Computed values

When cubic NbCo2Ti (No. 225) is calculated with LAK, the net magnetic moment μ is 0.76 μB/atom.

When double perovskite K2LiScF6 is calculated with HSE06+BSE, the Eb (lowest direct exciton) is 3.212 eV, the lowest optically allowed excitonic transition energy is 6.554 eV and the n(589 nm) with excitonic effects is 1.541.

We ran PBEsol on rhombohedral Ga5AlP2As4 (No. 146) and found that its theoretical energy gap is 0.83 eV.

When monoclinic CsK3Au2Bi2 (No. 6) is calculated with SevenNet-l3i5 (machine-learned potential) (remark: doubtful: it relaxed to a cell whose proportions differ from the given one's by over 8%), the polycrystalline shear modulus in the Voigt-Reuss-Hill approximation is 4.06 GPa, the Young's modulus (Voigt–Reuss–Hill average) is 10.98 GPa, the frequency of the highest optical mode at Γ in the computed cell is 161.5 cm^-1, the ν (Hill average) is 0.351, the aggregate compressional wave velocity VP is 1.781 km s⁻¹ and the S-wave velocity of the polycrystalline material is 0.852 km s⁻¹.

We ran OFR2 on monoclinic BaSrLaTaO6 (No. 8) and found that its average volume per atom is 15.4 Å³ per atom.

When Hf2SiAsTe2 (P-4m2) is calculated with r2SCAN+D3(BJ), the a is 3.702 Å, the lattice parameter c is 9.943 Å, the density is 8.714 g cm⁻³, the average nearest-neighbor distance is 2.776 Å and the average nearest-neighbor distance around As (CN = 8) is 2.686 Å.

We ran vdW-DF3-opt2 on orthorhombic IrRu3 (No. 65) and found that its average DOS within approximately ±0.2 eV of the Fermi level is 0.944 states/eV per atom and its average vF is 6.481 10⁵ m/s.

When γ′-trinickel aluminide (No. 221) (+1.6% biaxial strain in the (001) plane) is calculated with MACE-MPA-0 (machine-learned potential), the min. optical phonon freq. at Γ (imag. as negative) is 169.2 cm^-1.

We ran r²SCAN on trigonal Al3BN2As2 (No. 156) (on the lattice of Al3BN2P2) and found that its average nearest-neighbor distance is 1.887 Å and its average As-site bond length (first coordination sphere) is 2.192 Å.

When trigonal CdZn3Se3Te (No. 156) is calculated with HISS, the theoretical direct band gap is 1.084 eV.

We ran PET-OMat-S (machine-learned potential) on Sc2Zr2CoNiZn2 (I4mm) (at 2 GPa) (remark: without LO-TO splitting) and found that its highest optical phonon frequency at Γ is 251 cm^-1.

When rhombohedral Li2MgZnN2 (No. 160) (+4.5% shear strain between [11-20] and [1-100]) is calculated with PBEsol (remark: without LO-TO splitting), the highest optical phonon frequency at Γ is 554 cm^-1.

We ran r²SCAN on cubic K2Te (potassium telluride) (No. 225) (+4.5% uniaxial strain along [001]) and found that its average volume per atom is 46.6 Å³ per atom. In the lab, unstrained K2Te (Fm-3m) shows a volume of 45.15 Å³/atom (diffraction).

When monoclinic Ba4Sb3AsO14 (No. 12) is calculated with PBEsol, the ε(0) is 21.3.

We ran r2SCAN+rVV10 on tetragonal K2LiScI2Br4 (No. 87) (-0.75% biaxial strain in the (110) plane) and found that its E_strain is 0.440 meV atom⁻¹ and its average in-plane normal stress (+ tensile, − compressive) is -0.309 GPa.

When hexagonal HfPd2Si (No. 194) is calculated with LAK, the average volume per atom is 16.8 Å³ per atom.

When monoclinic Ba2CN2BrI (No. 8) is calculated with PBEsol, the min. optical phonon freq. at Γ (imag. as negative) is 48.11 cm^-1, the orientationally averaged electronic relative permittivity εr,∞ is 3.659 and the n_avg (long-wavelength limit, mean over directions) is 1.913.

When cubic BeO (beryllium oxide) (No. 223) is calculated with r²SCAN (remark: without LO-TO splitting), the highest optical phonon frequency at Γ is 1025 cm^-1. In experiments on BeO (bromellite, P63mc), the highest zone-centre phonon is 1097 cm⁻¹ (Raman).

When rock-salt lead telluride (+0.75% uniaxial strain along [110]) is calculated with WC, the average volume per atom is 34.0 Å³ per atom. When unstrained PbTe (Fm-3m) is measured, the volume is 33.61 Å³/atom (298 K, diffraction).

We ran LDA on triclinic MnCr2S4 (manganese thiochromite) (No. 2) (on the lattice of MnCr2Se4) and found that its maximum atom-resolved spin moment is 4.445 Bohr magnetons. Measurements on unstrained MnCr2S4 (Fd-3m) find an ordered moment of 4.7 μB (powder, for Mn, 4.2 K, neutron diffraction).

We ran PET-OMAD-S (machine-learned potential) on tetragonal VPd7 (No. 139) and found that its C44 is 89.55 GPa, its ν (Hill average) is 0.343, its aggregate compressional wave velocity VP is 4.974 km s⁻¹, its S-wave velocity of the polycrystalline material is 2.434 km s⁻¹ and its θD^el is 335.6 K.

When orthorhombic CdMgSSe (No. 25) is calculated with SG4, the min. optical phonon freq. at Γ (imag. as negative) is 60.65 cm^-1, the orientationally averaged electronic relative permittivity εr,∞ is 5.487 and the n_avg (long-wavelength limit, mean over directions) is 2.342.

When cubic VWTaRu (No. 216) is calculated with LDA (remark: doubtful), the average vF is 3.272 10⁵ m/s.

We ran PBEsol on hexagonal Ti5CN4 (No. 187) and found that its min. optical phonon freq. at Γ (imag. as negative) is 62.48 cm^-1.

When Rb2PdF5 (P4/mmm) is calculated with PBEsol, the average volume per atom is 19.2 Å³ per atom.

When tetragonal HfRu2B2 (No. 139) is calculated with HSE06 (remark: without LO-TO splitting), the highest optical phonon frequency at Γ is 482 cm^-1.

When rhombohedral VTiCN (No. 160) (at 7.5 GPa) is calculated with HSE06, the average volume per atom is 8.9 Å³ per atom.

We ran DD-r2SCANH on TlInCl3 (R3) (+1.5% biaxial strain in the (0001) plane) and found that its theoretical energy gap is 3.73 eV.

When full-Heusler TiFe2Ge (Fm-3m) (on the lattice of TiFe2Si) is calculated with SCAN, the net magnetic moment μ is 0.00 μB/atom.

When MgScIrNi (F-43m) is calculated with r2SCAN+rVV10, the average volume per atom is 15.1 Å³ per atom.

We ran mBJ on rhombohedral LiFeO3 (No. 148) and found that its net magnetic moment μ is 0.00 μB/atom.

When CdI2-type titanium ditelluride (+1% uniaxial strain along [1-100]) is calculated with r2SCAN+D3(BJ), the average volume per atom is 27.1 Å³ per atom. Experiment gives unstrained TiTe2 (P-3m1) a volume of 26.76 Å³/atom (diffraction).